Computed values

LAK run on HfSiC2 (space group P-4m2), under biaxial strain of +0.75% in the (001) plane finished: calculated lowest direct bandgap = 0.369 eV
MACE-MPA-0 (machine-learned potential) run on ZrWAlC (space group P63mc) finished: cell volume per atom = 14.9 Å3/atom
DFT-PBEsol run on TiRhNiAl (space group P4mm) finished: electronic density of states near the Fermi level (within about 0.2 eV) = 0.848 states/eV per atom, average electron speed at the Fermi level = 3.030 10⁵ m/s, modulus of rigidity (Hill average) = 63.17 GPa, isotropic Young's modulus in the Voigt–Reuss–Hill (VRH) scheme = 170.4 GPa, stiffness matrix element C11 = 243.9 GPa, stiffness matrix element C12 = 137.1 GPa
DFT-PBEsol run on NaNCO (space group R3m) finished: electron effective mass = 0.65 m_e
DFT-PBEsol run on cubic distrontium silicide finished: D_calc = 3.151 g cm⁻³, mean nearest-neighbour (NN) spacing = 3.265 Å, unit-cell parameter a = 7.539 Å, avg. NN distance at the Sr site (4 neighbors) = 3.265 Å
DFT (r2SCAN) run on V3N (space group P6322), in the Ni3N lattice finished: electronic density of states near the Fermi level (within about 0.2 eV) = 1.065 states/eV per atom
DFT-PBEsol run on ceria (CeO2) (space group Fm-3m) finished: frequency of the lowest Γ-point optical mode (negative values denote imaginary frequencies) = 279.8 cm⁻¹
DFT-PBEsol run on SrGaGeH (space group P3m1) finished: modulus of rigidity (Hill average) = 42.52 GPa, isotropic Young's modulus in the Voigt–Reuss–Hill (VRH) scheme = 100.3 GPa, stiffness matrix element C11 = 141.8 GPa, stiffness matrix element C12 = 33.31 GPa, stiffness matrix element C13 = 22.41 GPa
SCAN run on ScC2 (space group P6/mmm), in the ScB2 lattice finished: electronic density of states near the Fermi level (within about 0.2 eV) = 0.458 states/eV per atom, average electron speed at the Fermi level = 6.331 10⁵ m/s
DFT-PBEsol run on Ta2VNbC2 (space group P3m1) finished: (ρλ)_ab = 30.61 10⁻¹⁶ Ω m², out-of-plane (c-axis) ρλ product = 32.95 10⁻¹⁶ Ω m², Voigt-Reuss-Hill Poisson ratio ν_VRH = 0.289, longitudinal acoustic velocity (polycrystalline average) = 6.049 km s⁻¹, transverse acoustic velocity vT in polycrystalline form = 3.293 km s⁻¹, ΘD (elastic) = 465.6 K
SCAN run on ordered Cd0.5Zn0.5S (space group P-4m2), under biaxial strain of -2.4% in the (001) plane finished: calculated band-gap energy = 1.85 eV
GLLB-SC run on YGaN2 (space group P3m1), -3% biaxial strain in the (0001) plane, other dimensions held finished: electron effective mass = 0.21 m_e
MS2 run on CdPbS2 (space group P-4m2) finished: hole effective mass mh* harmonically averaged over directions = 0.830 m_e
DFT-PBEsol run on L12 PdPt3 finished: cell volume per atom = 14.8 Å3/atom
DFT (LDA) run on HfAu2Ga (space group Fm-3m) finished: frequency of the lowest Γ-point optical mode (negative values denote imaginary frequencies) = 89.84 cm⁻¹
DFT-PBEsol run on Lu (space group P63/mmc) finished: ρ0λ averaged over transport directions = 9.425 10⁻¹⁶ Ω m², (ρλ)_ab = 13.55 10⁻¹⁶ Ω m², out-of-plane (c-axis) ρλ product = 5.859 10⁻¹⁶ Ω m², Voigt-Reuss-Hill Poisson ratio ν_VRH = 0.213, longitudinal acoustic velocity (polycrystalline average) = 3.047 km s⁻¹, transverse acoustic velocity vT in polycrystalline form = 1.840 km s⁻¹; vs lab value: Poisson's ratio = 0.261 (hcp), longitudinal speed of sound = 2.765 km/s (293 K), transverse speed of sound = 1.574 km/s (293 K)
PET-OMAD-S (machine-learned potential) run on InGa2P3 (space group I-4m2) finished: stiffness matrix element C44 = 47.59 GPa, Voigt-Reuss-Hill Poisson ratio ν_VRH = 0.284, empirically estimated Vickers hardness = 5.520 GPa, longitudinal acoustic velocity (polycrystalline average) = 5.243 km s⁻¹, transverse acoustic velocity vT in polycrystalline form = 2.880 km s⁻¹, ΘD (elastic) = 342.1 K
DFT-PBEsol run on MoTaW2 (space group P4mm) finished: electronic density of states near the Fermi level (within about 0.2 eV) = 0.421 states/eV per atom, average electron speed at the Fermi level = 7.520 10⁵ m/s, modulus of rigidity (Hill average) = 128.3 GPa, isotropic Young's modulus in the Voigt–Reuss–Hill (VRH) scheme = 334.4 GPa, stiffness matrix element C11 = 486.4 GPa, stiffness matrix element C12 = 184.2 GPa
DFT (LDA) run on ordered Al0.5Ga0.5Sb (space group P-4m2) finished: mixing energy relative to GaSb and AlSb in the F-43m structure = 3.572 meV/atom
DFT-PBEsol run on OsAs2 (space group Pnnm), in the FeAs2 lattice finished: mean nearest-neighbour (NN) spacing = 2.330 Å, avg. NN distance at the Os site (6 neighbors) = 2.373 Å
HSEsol run on ordered InP0.75Sb0.25 (space group I-42m) finished: calculated lowest direct bandgap = 0.883 eV
DFT-PBEsol run on zinc-blende GaP (space group F-43m) finished: calculated lowest direct bandgap = 1.784 eV; vs lab value: smallest direct gap = 2.78 eV (zincblende, 300 K, at zone centre)
DFT (r2SCAN) run on alpha-tin, under biaxial strain of +3% in the (001) plane finished: electronic density of states near the Fermi level (within about 0.2 eV) = 0.050 states/eV per atom, E_strain = 12.80 meV/atom, average in-plane stress (tensile positive) = 1.822 GPa
bond-order (force field) run on ZnTe (space group F-43m), at 3 GPa finished: cell volume per atom = 26.2 Å3/atom; vs lab value: ZnTe (F-43m) at ambient pressure: volume = 28.08 Å³/atom (diffraction)
DFT-PBEsol run on rhombohedral antimony, +2% biaxial strain parallel to (0001), zero out-of-plane strain finished: mean nearest-neighbour (NN) spacing = 2.951 Å, shortest Sb–neighbor distance in the first coordination shell = 2.951 Å, longest Sb bond length in the first coordination shell = 3.363 Å
DFT (r2SCAN) run on RhRu3 (space group P-6m2) finished: frequency of the lowest Γ-point optical mode (negative values denote imaginary frequencies) = 124.7 cm⁻¹, 300 K lattice-scattering resistivity in the basal plane = 7.945 uOhm cm, ρc (phonon-limited, 300 K) = 11.26 uOhm cm, electron-phonon interaction constant lambda = 0.429, conduction-electron mean free path at 300 K = 7.325 nm
DFT (LDA) run on CaCu2Si2 (space group I4/mmm) finished: cell volume per atom = 15.3 Å3/atom; vs lab value: volume = 16.32 Å³/atom (diffraction)
rigid-ion Morse (force field) run on Mg3ZnO4 (space group P4/mmm), -2.4% biaxial strain in the (001) plane finished: E_strain = 12.45 meV/atom, average in-plane stress (tensile positive) = -9.415 GPa
rev-vdW-DF2 run on hcp Zn (space group P63/mmc), +3.6% uniaxial strain along [11-20], other dimensions held finished: calculated band-gap energy = 0.00 eV; vs lab value: unstrained Zn (P63/mmc): band gap = 0 eV (a metal, no gap)
DFT-PBEsol run on AgLi (space group I41/amd) finished: electronic density of states near the Fermi level (within about 0.2 eV) = 0.318 states/eV per atom, average electron speed at the Fermi level = 8.881 10⁵ m/s, direction-averaged ωp = 6.834 eV, in-plane Drude plasma frequency = 6.254 eV, ωp ∥ c = 7.868 eV, ρ0λ averaged over transport directions = 10.42 10⁻¹⁶ Ω m²
DFT-PBEsol run on AlB2N2P (space group I-4m2), +1.2% biaxial strain in the (001) plane finished: cell volume per atom = 9.5 Å3/atom
PET-OMat-S+D3(BJ) (machine-learned potential) run on wurtzite MgSe (space group P63mc), +1% biaxial strain in the (0001) plane finished: E_strain = 1.152 meV/atom, average in-plane stress (tensile positive) = 0.722 GPa